Computed values

Q: What does r2SCAN give for Cr4GaNaS8 [F-43m, cubic]?
A: The mean atomic volume is 19 Å^3/atom.

Task: estimate the r2SCAN+U result for FeLi2F4 [Pbam, orthorhombic].
Answer: mean atomic volume 11 Å^3/atom

Task: estimate the r2SCAN+U result for Cu4SiO6 [C222, orthorhombic].
Answer: B0 134 GPa

Task: estimate the r2SCAN result for Ga3NiLa4 [Pmm2, orthorhombic].
Answer: magnetic moment 0.0 μB per atom

Q: What does r2SCAN+U give for Mn3CuO4 [Cmmm, orthorhombic]?
A: The mean atomic volume is 11 Å^3/atom.

Q: What does r2SCAN+rVV10 give for the InHg2LiS4 (102) surface [I-4, tetragonal]?
A: The surface energy γ is 0.5 J/m².

Q: What does r2SCAN give for Ga2Fe6Nb3Zr [P3m1, trigonal]?
A: The mean atomic volume is 14 Å^3/atom.

Task: estimate the r2SCAN+rVV10 result for Bi2AgSbO6 [P2_1, monoclinic].
Answer: mean atomic volume 14 Å^3/atom

Task: estimate the r2SCANh result for NaUTaO6 [Pnma].
Answer: magnetic moment 0.0 μB per atom

Q: What does HSE06 give for Re2MgCaO6 [Pmc2_1, orthorhombic]?
A: The calculated smallest direct gap is 2.61 eV and the density is 8.01 g/cc.

Task: estimate the r2SCAN result for Zr2YSe [P4/nmm, tetragonal] (without spin polarization).
Answer: mean atomic volume 24 Å^3/atom

Task: estimate the r2SCAN result for Ni2NbTi [Pm, monoclinic].
Answer: magnetic moment 0.0 μB per atom

Task: estimate the r2SCAN result for Ru2AuYO6 [Cmcm, orthorhombic].
Answer: site magnetic moment (max.) 0.78 μB, μ0M 0.00 T, abs(P(EF)) 0.00 % and ferromagnetic stabilization energy relative to the lowest competing magnetic order -139 meV per magnetic atom

Q: What does r2SCAN+rVV10 give for GaNiSbS4 [Pmc2_1, orthorhombic]?
A: The density is 4.05 g/cc, the decomposition energy (negative if stable) is 189 meV per atom and the cohesive energy is 3.66 eV/atom.

Q: What does r2SCAN+U give for VFeO4 [Cc, monoclinic]?
A: The mean atomic volume is 10 Å^3/atom.
In experiments on VFeO4 (Cmcm), the volume is 11.86 Å³/atom (diffraction).

Q: What does r2SCAN give for In2Si [C2/m, monoclinic] (without spin polarization)?
A: The E_f is 0.0 eV/atom.

Q: What does r2SCAN give for Fe2Zn3Ba4Si3O16 [P2_1, monoclinic]?
A: The mean atomic volume is 15 Å^3/atom.

Task: estimate the r2SCAN+rVV10 result for ZnSbCl7 [P-1, triclinic].
Answer: calculated energy gap 2.2 eV

Task: estimate the r2SCAN+rVV10 result for the TlKBr4 (110) surface [Pnma, orthorhombic].
Answer: surface energy γ 0.2 J/m²

Task: estimate the r2SCAN result for BaSnSb2S6 [C2/c].
Answer: density 3.62 g/cc, decomposition energy (negative if stable) 79 meV per atom and cohesive energy 3.58 eV/atom

Q: What does r2SCAN+rVV10 give for WNbGaS5 [P1, triclinic]?
A: The calculated smallest direct gap is 0.66 eV.

Q: What does r2SCAN+U give for CrAuF3 [P4/mmm, tetragonal]?
A: The mean atomic volume is 13 Å^3/atom.

Q: What does r2SCAN give for Sr3Ni8B8 [P-1]?
A: The magnetic moment is 0.0 μB per atom.

Task: estimate the r2SCAN result for Ru3ScGe [P2/m, monoclinic].
Answer: mean atomic volume 15 Å^3/atom

Task: estimate the r2SCAN result for AuMg [I4_1/amd, tetragonal].
Answer: B0 94 GPa

Q: What does r2SCAN+rVV10 give for ScSrO2 [P2_1/m, monoclinic]?
A: The density is 3.45 g/cc, the decomposition energy (negative if stable) is 77 meV per atom, the cohesive energy is 6.14 eV/atom and the total density of states (TDOS) at EF is 0.17 per eV per atom.

Q: What does r2SCAN+DMFT at 600 K with a fixed double counting give for In2CoY [Pmma, orthorhombic] (double counting: fixed, bands: r2scan, kelvin: 600)?
A: The minimum of the magnetic-ion character at the VBM and at the CBM (DMFT, 0 if gapless or if the gap is set by a wide band) is 0.00 %.

Q: What does r2SCAN give for GaAg2BO4 [Pmn2_1, orthorhombic]?
A: The density is 6.65 g/cc and the cohesive energy is 4.74 eV/atom.

Task: estimate the r2SCAN result for PtPdMn [Pm, monoclinic].
Answer: magnetic moment 0.0 μB per atom

Task: estimate the r2SCAN+U result for FeF3 [P222_1, orthorhombic].
Answer: B0 101 GPa
As measured, FeF3 (R-3c) has a bulk modulus of 12 GPa (powder, high-pressure energy-dispersive X-ray diffraction).

Task: estimate the r2SCAN result for Zr3Pt4Sb4 [P-43m].
Answer: E_f -1.0 eV/atom

Task: estimate the r2SCAN result for NiGd6Ba7Te12 [R-3, rhombohedral].
Answer: mean atomic volume 38 Å^3/atom